Simulation summary

ZnCdIn4O8 in F-43m by DFT (r2SCAN) → effective mass of electrons 0.20 m_e
MoWSe2Te2 in No. 187, under +1.2% of biaxial strain in the (0001) plane by PBE+D3(BJ) → lattice constant a 3.416 angstrom, c lattice constant 13.22 angstrom
Zn3Hg3TeSe5 in No. 157 by PET-MAD-S 1.6 (machine-learned potential) → volume per atom 27.0 Å^3/atom
TiSi2O6 in No. 5 by DFT (PBEsol) → lattice constant a 9.406 angstrom, b-axis lattice constant 4.945 angstrom, c lattice constant 5.674 angstrom
Ba4ZrTiSn2O12 in I4/mmm by DFT (PBE) → Voigt–Reuss–Hill shear modulus 92.10 GPa, modulus of elasticity (Hill average) 228.2 GPa, maximum zone-centre phonon frequency ω_max of the modelled cell 722.5 cm⁻¹, excess enthalpy over a mechanical mixture of P4/mmm Ba2TiSnO6 and P4/mmm Ba2ZrSnO6 -1.484 meV atom⁻¹
Mg2Zn3O5 in C2/m by DFT (PBE) → calculated largest energy gap near the Fermi level 1.634 eV, calculated E_gap (HOMO-LUMO) 1.634 eV; vs measured: Zn0.6Mg0.4O (alloy, wurtzite, P63mc): optical gap 4.35 eV (film, 298 K, direct-gap plot, excitonic edge, barrier layer, optical transmittance)
2H graphite (carbon), free-standing 2D crystal, 3 layers by rev-vdW-DF2 (remark: doubtful) → workfunction 4.46 eV; vs measured: C (P63/mmc): work function 4.8 eV (film, 7 layers, Kelvin probe force microscopy in ultra-high vacuum)
ZrMo2O8 in P-3m1, sheet, 2 layers by PBE+D3(BJ) → E_vac − E_VBM 8.82 eV
Nb2C (niobium hemicarbide) in No. 164, (11-20) face, 7.8 Å film by DFT (PBE) → density of electronic states g(E) within roughly 0.2 eV on either side of the Fermi level 0.642 states/eV per atom
InMg5 in No. 189, Si dopant on an In site, 1 in 6 by DFT (r2SCAN) → density of electronic states g(E) within roughly 0.4 eV on either side of the Fermi level 0.373 states/eV per atom
Ga3Al5Te3Se3S2 in No. 6 by PBE+D3(BJ) → enthalpy of formation -0.54 eV per atom
GaInNAs in No. 156 by PET-OMat-S (machine-learned potential) → bulk modulus 66 GPa
tetragonal ferrous telluride in No. 129, neutral Fe on the Te site, 32-atom cell, Te-rich by r2SCAN+rVV10 → formation energy 2.41 eV
Sn2Ge2SeS2Te in No. 6 by rev-vdW-DF2 → enthalpy of formation -0.33 eV per atom
InAl7N4P4 in No. 8 by DFT (PBE) (remark: doubtful) → hole effective mass (harmonic mean over directions) 0.446 m_e
rock-salt AgCl in Fm-3m, (001) surface, 5.5 Å film by DFT (LDA) → E_vac − E_VBM 6.06 eV; vs measured: AgCl (Fm-3m): ionisation energy 6 eV (photoemission threshold)
rock-salt columbium carbide, neutral vacancy on the C sublattice, 54-atom cell, Nb-rich by optB88-vdW (remark: doubtful: it includes the strain energy of another functional's geometry) → formation energy -1.02 eV
Cu (copper), slab model of the (111) surface, about 10 Å thick by DFT (LDA) → workfunction 5.09 eV
SnMg4Si3N8 in No. 5, Ge dopant on a Si site (site 2 of 2), 1 in 6 by MACE-MPA-0+D3(BJ) (machine-learned potential) → ΔE_sub 2.16 eV
V5S4 in I4/m, (110) surface, 18.8 Å film by DFT (r2SCAN) → density of electronic states g(E) within roughly 0.2 eV on either side of the Fermi level 0.734 states/eV per atom
SnTiS4 in No. 10 by PBE+D3(BJ) → density of electronic states g(E) within roughly 0.2 eV on either side of the Fermi level 0.162 states/eV per atom
NbBr4 (niobium(IV) bromide) in No. 12 by PBE+D3(BJ) → mass per unit volume 4.773 g cm⁻³, nearest-neighbor distance averaged over all atoms 2.537 angstrom, lattice constant a 12.36 angstrom, b-axis lattice constant 7.151 angstrom, c lattice constant 8.699 angstrom, lattice angle β of the conventional cell 131.7 degrees; vs measured: b = 7.182 Å (298 K, powder X-ray diffraction, on the paper's own axes); NbBr4 (phase not stated): density 4.72 g/cm³
Y2ScGaN4 in Cm, (010) surface, 8.1 Å film by PW91 → E_vac − E_CBM 2.50 eV
D019 WCo3 in P63/mmc, Pd substituting for Co, 1 in 18 by DFT (r2SCAN) → density of electronic states g(E) within roughly 0.4 eV on either side of the Fermi level 0.601 states/eV per atom, spin polarization P close to the Fermi level -1.06 %, total spin moment ms of the cell 11.03 μ_B, largest local magnetic moment (spin contribution) 0.982 μ_B
WMoAl10 in P312, Hg substituting for Al (site 4 of 5), 1 in 30 by optB88-vdW → density of electronic states g(E) within roughly 0.4 eV on either side of the Fermi level 0.203 states/eV per atom
HfTiCN in No. 160, (11-20) face, 4.7 Å film by DFT (PBEsol) → workfunction 3.58 eV
SrFe2As2 (strontium iron arsenide) in No. 139, (101) face, 3.8 Å film by DFT (PBE) (remark: doubtful) → nearest-neighbor distance averaged over all atoms 2.482 angstrom, separation of the film's two opposite outermost atomic planes 3.420 angstrom, separation of the closest pair of atoms 2.275 angstrom
NbTaLiNaO6 in No. 146, Ca dopant on a Na site, 1 in 4 by DFT (PBE) → lattice constant a 5.423 angstrom, c lattice constant 13.86 angstrom, average distance from the impurity site to the 6 nearest atoms 2.444 angstrom, volume change per atom 0.729 %
TaMoN2 in P3m1, P substituting for N (site 2 of 4), 1 in 16 by DFT (PBE) → density of electronic states g(E) within roughly 0.4 eV on either side of the Fermi level 0.322 states/eV per atom
Si3GeSn2 in No. 8, (010) face, 8.2 Å film, hydrogen-capped by DFT (PBE) → surface energy referenced to the bulk and molecular H2 0.162 J m-2
zinc-blende gallium(III) antimonide in No. 216, (110) face, 17.1 Å film by DFT (LDA) → E_vac − E_VBM 4.63 eV; vs measured: ionisation energy 4.76 eV (single crystal, (110) face, photoelectric threshold)
ordered Ba0.5Sr0.5 in No. 65, (010) face, 16.8 Å film by DFT (PBE) → workfunction 2.57 eV